Simulation summary

According to vdW-DF-cx, the zirconium titanium boride ZrTi₂B₆ (R3̄m, No. 166) has a calculated bandgap energy of 0.00 eV.
According to HISS, lanthanum cobalt oxide (Imma, No. 74) (using the LaAlO₃ cell parameters) (remark: doubtful) has a calculated bandgap energy of 3.67 eV. As measured, unstrained LaCoO3 (rhombohedral distorted perovskite, R-3c) has a band gap of 0.6 eV.
According to HSE06, zinc tungstate (P2/c, No. 13) (+1% axial strain in the [010] direction) has a calculated bandgap energy of 4.51 eV.
According to PBEsol, the indium aluminum nitride In₅AlN₆ (P3m1, No. 156) (remark: doubtful: the gap is so narrow that the bands may be crossed or inverted) has a calculated bandgap energy of 0.04 eV.
According to evGW0@r2SCAN, BiTaO4 (P2/c) has a calculated bandgap energy of 3.99 eV. When BiTaO4 (P-1) is measured, the band gap is 3.06 eV (powder, UV-vis diffuse reflectance).
According to HSE12, intermetallic Mg₂ZrPd (P4/mmm, No. 123) has a calculated bandgap energy of 0.00 eV.
According to PBEsol, intermetallic HfZrLi₂ (P4mm, No. 99) has a calculated bandgap energy of 0.00 eV.
According to vdW-DF-C09, the magnesium zinc oxide MgZn₇O₈ (P3m1, No. 156) has a calculated bandgap energy of 1.18 eV.
At the LDA level, Sr5CaAg4Li2 (C2/m) shows a calculated bandgap energy of 0.00 eV.
According to TPSS, Ga₄P₃Sb (R3m, No. 160) has a calculated bandgap energy of 0.00 eV.
According to HSE06, In₂HfCl₂Br₄ (C2/m, No. 12) has a calculated bandgap energy of 3.48 eV.
At the HSE06 level, the iron cobalt germanide Fe₂CoGe (C2/m, No. 12) shows a calculated bandgap energy of 0.00 eV.